- PbCl<sub>2</sub> in P4<sub>2</sub>/mnm: HSE06@PBE computed band-gap energy 3.9 eV; vs experiment: PbCl2 (Pnma): band gap 4.86 eV (probably a direct gap, at an unstated temperature, from optical spectra, on microcrystals embedded in NaCl)
- ZnSe: PET-MAD-S 1.6 (machine-learned potential) atomic volume 23 Å³ per atom; vs experiment: volume 22.55 Å³/atom (diffraction)
- In<sub>2</sub>GaAlAs<sub>4</sub> in Pmm2, under +1.2% shear between [100] and [001]: DFT (PBE) elastic strain energy 0.467 meV atom⁻¹, shear component of the stress tensor 0.475 GPa
- ordered Sc<sub>0.5</sub>In<sub>0.5</sub>N in P4/mmm, -0.5% [100] uniaxial strain: PET-MAD-S 1.6 (machine-learned potential) atomic volume 12 Å³ per atom
- Ge2SSe, sheet: HSE06 hybrid DFT EA 3.1 eV
- AuSiAs in F-43m: r2SCAN meta-GGA atomic volume 20 Å³ per atom
- HfZrS<sub>2</sub>Se<sub>2</sub> in P-3m1: PBE+D3(BJ) atomic volume 23 Å³ per atom
- CsPbBr<sub>2</sub>I in Pmmm: DFT (PBE) m<sub>e</sub>* 0.55 m₀
- BaSrTi2O6 in R3m, +2% biaxial strain in the (0001) plane, other dimensions held: PBEsol+U computed band-gap energy 2.6 eV; vs experiment: Ba0.5Sr0.5TiO3 (alloy, Pm-3m): optical gap 3.2 eV (film, spin-coated at 8000 rpm on Si, annealed at 850 C, Tauc plot from reflectance)
- CaGeO<sub>3</sub> perovskite in Pnma: DFT-LDA m<sub>e</sub>* 0.61 m₀
- MgZnO2 in Cm, +1% biaxial strain in the (010) plane: HSE06@PBE computed smallest direct gap 3.510 eV; vs experiment: MgZnO2 (alloy, P63mc): band gap 4.5 eV (film)
- ordered InAs<sub>0.5</sub>Sb<sub>0.5</sub> in R3m, +2% [1-100] uniaxial strain: DFT (PBEsol) average lateral strain -0.592 %
- Ga<sub>2</sub>SbP<sub>2</sub>As in Imm2, in the unit cell of Ga<sub>2</sub>AlP<sub>2</sub>As: PBE+D3(BJ) electronic DOS in a window of about ±0.2 eV centered on the Fermi energy 0.385 states/eV per atom
- NiFe in C2/m, +3% [010] uniaxial strain: DFT (PBE) a-axis length 9.300 Å, lattice parameter b 2.584 Å, c-axis lattice parameter 4.320 Å, mass density 8.274 g/cc, ⟨d<sub>NN</sub>⟩ 2.507 Å, minimum first-shell coordination distance d<sub>min</sub> of Fe 2.502 Å; vs experiment: unstrained NiFe (tetrataenite, P4/mmm): density 8.275 g/cm³ (calculated from cell)
- Ce<sub>2</sub>SnSiO<sub>8</sub> in I-4m2, -2% (110) biaxial strain: PBE0 computed smallest direct gap 3.766 eV
- In<sub>3</sub>PAsSb in Imm2: r²SCAN+D3(BJ) Hill-averaged shear modulus G<sub>H</sub> 27.52 GPa, aggregate Young's modulus Y (VRH) 71.24 GPa, Voigt-Reuss-Hill Poisson ratio ν<sub>VRH</sub> 0.294, estimated Vickers hardness (empirical correlation) 4.156 GPa, longitudinal sound speed in the polycrystalline material 4.173 km s⁻¹
- stishovite (SiO<sub>2</sub>): DFT (PBE) atomic volume 8 Å³ per atom; vs experiment: volume 7.76 Å³/atom (diffraction)
- In<sub>3</sub>AlB<sub>2</sub>P<sub>6</sub> in Cm: DFT (PBE) atomic volume 20 Å³ per atom
- CuZnS<sub>2</sub> in P3m1, under biaxial strain of +3% in the (0001) plane, other dimensions fixed: DFT (PBEsol) (remark: without LO-TO splitting) highest phonon wavenumber at q = 0 (without LO–TO splitting) 304 cm-1
- BaAg2O2 in I41/amd, +1% biaxial strain in the (110) plane: PET-OMat-S (machine-learned potential) elastic strain energy 1.266 meV atom⁻¹, average in-plane stress (tensile positive) 1.028 GPa
- WSTe in P3m1: optB88-vdW computed band-gap energy 0.0 eV
- Sn<sub>2</sub>NbSe<sub>3</sub>Te<sub>3</sub> in P3m1: optB88-vdW computed band-gap energy 0.0 eV
- BiRuO3 in Pm-3m: DFT (PBEsol) atomic volume 12 Å³ per atom
- CdP<sub>2</sub>SnS<sub>6</sub>, two-dimensional (2D) nanosheet: optB88-vdW EA 4.0 eV
- PdTaNbS<sub>6</sub>, two-dimensional (2D) nanosheet: AM05 work function φ 5.5 eV
- SnGe<sub>3</sub>Si<sub>2</sub>N<sub>8</sub> in Pm, -0.8% (001) biaxial strain: DFT (PBEsol) elastic strain energy 1.483 meV atom⁻¹, average in-plane stress (tensile positive) -2.379 GPa
- BaSrZr<sub>2</sub>O<sub>6</sub> in Pmm2: DFT (PBEsol) formation energy from the elements -3.4 eV per atom
- ZnCrSi in C2: SevenNet-l3i5 (machine-learned potential) bulk elastic modulus 123 GPa
- Mo<sub>2</sub>Ru<sub>3</sub> in R-3m: RPBE electronic DOS in a window of about ±0.2 eV centered on the Fermi energy 1.280 states/eV per atom
- ordered Hf<sub>0.25</sub>Zr<sub>0.75</sub>O<sub>2</sub> in Amm2, -1% (001) biaxial strain: DFT (PBEsol) m<sub>e</sub>* 0.81 m₀
- Ni3Cu3Al2 in P-4m2, -0.5% biaxial strain in the (110) plane: DFT (PBEsol) electronic DOS in a window of about ±0.2 eV centered on the Fermi energy 0.334 states/eV per atom, elastic strain energy 0.562 meV atom⁻¹, average in-plane stress (tensile positive) -1.625 GPa
- beta-GaS in P6<sub>3</sub>/mmc, under biaxial strain of +2% in the (0001) plane, other dimensions fixed: MACE-MPA-0+D3(BJ) (machine-learned potential) (remark: without LO-TO splitting) highest phonon wavenumber at q = 0 (without LO–TO splitting) 340 cm-1; vs experiment: unstrained GaS (layered hexagonal, P63/mmc): highest zone-centre phonon 359 cm⁻¹ (Raman spectroscopy)